Computed values

Within GGA-PBE, cubic CuTe (Fm-3m) is found to have a mean atomic volume of 21 Å^3/atom. Measurements on CuTe (Pmmn) find a volume of 22.45 Å³/atom (diffraction). Within GGA-PBEsol, high tridymite (SiO<sub>2</sub>) (uniaxial [0001] strain of +0.8%) is found to have a mean atomic volume of 17 Å^3/atom. In experiments on unstrained SiO2 (P63/mmc), the volume is 15.23 Å³/atom (diffraction). Within PET-OMAD-S (machine-learned potential), hexagonal ZrSiC<sub>2</sub> (P6<sub>3</sub>mc) (-3% biaxial strain parallel to (0001)) is found to have a mean atomic volume of 13 Å^3/atom. Within GGA-PBEsol, trigonal LaScMn<sub>2</sub>O<sub>6</sub> (P-3m1) is found to have a mean atomic volume of 12 Å^3/atom. Ta (Im-3m) was studied in ADP (force field), where its mean atomic volume equals 18 Å^3/atom. Experiment gives Ta (Im-3m) a volume of 18.01 Å³/atom (diffraction). Within Stillinger-Weber (force field), trigonal Hg<sub>2</sub>Cd<sub>2</sub>S<sub>3</sub>Se (P3m1) is found to have a mean atomic volume of 26 Å^3/atom. tetragonal Al<sub>4</sub>P<sub>2</sub>AsSb (P-42m) (uniaxial [110] strain of -3.6%) was studied in PBE+D3, where its mean atomic volume equals 23 Å^3/atom. Within GGA-PBE, monoclinic Pb<sub>6</sub>HgZnSe<sub>8</sub> (P2/m) is found to have a mean atomic volume of 29 Å^3/atom.